Within r2SCAN+D3(BJ), In2Ga2SSe3 (Pm) is found to have a cell volume per atom of 26.2 Å3/atom. L12 ZrPt3 (Pm-3m) (-0.75% biaxial strain parallel to (001)) was studied in HSE06, where its cell volume per atom equals 16.0 Å3/atom. As measured, unstrained ZrPt3 (Pm-3m) has a volume of 15.88 Å³/atom (diffraction). AlPbO3 (P-31m) (uniaxially strained by -1% along [11-20]) was studied in r²SCAN, where its cell volume per atom equals 14.9 Å3/atom. Within AM05, SrAg5Zn (I-4m2) is found to have a cell volume per atom of 19.2 Å3/atom. Heusler MnCo2Ge (pressure: 10 GPa) was studied in AM05, where its cell volume per atom equals 10.8 Å3/atom. Within r²SCAN, TaB4 (tantalum tetraboride) (P6_3/mmc) is found to have a cell volume per atom of 8.7 Å3/atom. Within rSCAN, NaSbSe2 (R3m) is found to have a cell volume per atom of 26.3 Å3/atom. Within PBEsol, Pt3Zn5 (Cmmm) is found to have a cell volume per atom of 13.9 Å3/atom. Pt5Sn (P-62m) was studied in r2SCAN-L, where its cell volume per atom equals 16.4 Å3/atom. Within PBEsol, chalcopyrite CGSe (pressure: 4 GPa) is found to have a cell volume per atom of 20.4 Å3/atom. Experiment gives CuGaSe2 (I-42d) at ambient pressure a volume of 21.76 Å³/atom (293 K, diffraction). Within HSE06, WPt2In (P4/mmm) is found to have a cell volume per atom of 16.3 Å3/atom. Within PET-OMat-S (machine-learned potential), TaW5Ti2 (I4/mmm) is found to have a cell volume per atom of 16.3 Å3/atom. CdZnS2 (P-4m2) (uniaxially strained by -0.8% along [001]) was studied in PBEsol, where its cell volume per atom equals 21.8 Å3/atom. Cd2Ag3 (Immm) was studied in HSE06, where its cell volume per atom equals 18.9 Å3/atom. CS2 (R-3c) (at 4 GPa) was studied in HSE06+D3(BJ), where its cell volume per atom equals 19.8 Å3/atom. Within PBEsol, Co2HfSi2 (I4/mmm) (+0.75% biaxial strain parallel to (100)) is found to have a cell volume per atom of 13.1 Å3/atom. Within LDA, CrMn2Ni (Fm-3m) (+2.4% biaxial strain parallel to (001)) (remark: doubtful) is found to have a cell volume per atom of 10.8 Å3/atom. Li2AgPSe3S (Cm) was studied in PBEsol, where its cell volume per atom equals 21.6 Å3/atom. Pb4MgS5 (R-3m) was studied in r²SCAN, where its cell volume per atom equals 24.8 Å3/atom. Al3PAs2 (P3m1) (+2.4% biaxial strain in the (0001) plane) was studied in LDA, where its cell volume per atom equals 22.4 Å3/atom. K3SH (Pm-3m) was studied in SCAN+rVV10, where its cell volume per atom equals 24.8 Å3/atom. Within PET-OMAD-S (machine-learned potential), Ga3AlP3N (Amm2) is found to have a cell volume per atom of 17.5 Å3/atom. Pt3B2 (R-3c) was studied in PBEsol, where its cell volume per atom equals 12.1 Å3/atom. InAl5AsSb5 (P3m1) (pressure: 3 GPa) was studied in B1WC, where its cell volume per atom equals 27.3 Å3/atom. Within r²SCAN, SnSi5C6 (P-4m2) is found to have a cell volume per atom of 11.2 Å3/atom. HgAsAlSeTe3 (P1) was studied in mBEEF, where its cell volume per atom equals 33.7 Å3/atom. Within HSE06, Cd2Hg3S3Se2 (Imm2) is found to have a cell volume per atom of 27.1 Å3/atom. Within PBEsol, CaAg (Cmcm) is found to have a cell volume per atom of 25.8 Å3/atom. Measurements on CaAg (Cmcm) find a volume of 27.22 Å³/atom (diffraction). Within r²SCAN, K4H2ClBr (P2/m) (pressure: 8 GPa) is found to have a cell volume per atom of 21.1 Å3/atom. NiCu6Zn (P4/mmm) was studied in r²SCAN, where its cell volume per atom equals 11.5 Å3/atom. Within PET-OMAD-S (machine-learned potential), AlSb (aluminium antimonide) (F-43m) is found to have a cell volume per atom of 29.1 Å3/atom. Experimentally, AlSb (F-43m) has a volume of 28.86 Å³/atom (diffraction). Within HSE06, CaScZn4 (Pmmm) (+2% biaxial strain parallel to (001)) is found to have a cell volume per atom of 20.0 Å3/atom.